First-principles data

As measured, Cs2LiInCl6 (R-3m) has a volume of 28.02 Å³/atom (diffraction). With HSE06, we obtain for Cs2LiInCl6 (Fm-3m) an atomic volume of 28.1 Å^3/atom. Calculations on ScTiN2 (R-3m) with PET-MAD-S 1.6 (machine-learned potential) yield a B_0 of 232 GPa. Calculations on ordered Cd0.75Zn0.25Se0.75Te0.25 (Pm) ((010) in-plane biaxial strain of -1.6%) with PET-MAD-S 1.6 (machine-learned potential) yield an atomic volume of 28.3 Å^3/atom. Calculations on AuCu I (+2% strain along the [100] axis, no transverse cell relaxation) with HSE06 yield a density of states N(E) averaged over approximately E_F ± 0.2 eV of 0.208 states/eV per atom, an avg. Fermi velocity v_F of 12.48 10⁵ m/s and a σ (uniaxial, tension positive) of 4.296 GPa. With HSE06, we obtain for BaSrHgAs2 (Cmc2_1) (lattice fixed to that of BaSrHgP2) a calculated energy gap of 0.79 eV. With r²SCAN, we obtain for YAuZnAl2 (I4mm) a density of states N(E) averaged over approximately E_F ± 0.2 eV of 0.347 states/eV per atom, a direction-averaged Drude plasma frequency of 5.561 eV, an in-plane Drude plasma frequency of 5.676 eV, a Drude plasma energy ħω_p along the c axis of 5.323 eV, a product of resistivity and electron mean free path, averaged over directions of 13.35 10⁻¹⁶ Ω m² and a basal-plane resistivity scaling figure of merit (ρ_0λ) of 12.88 10⁻¹⁶ Ω m². With LDA, we obtain for AgCdScSe3 (Cm) a calculated energy gap of 1.07 eV. With LDA, we obtain for Zr2MoAu (Fm-3m) (+3% biaxial strain in the (001) plane) (remark: without LO-TO splitting) a top zone-centre optical mode of 212 cm-1.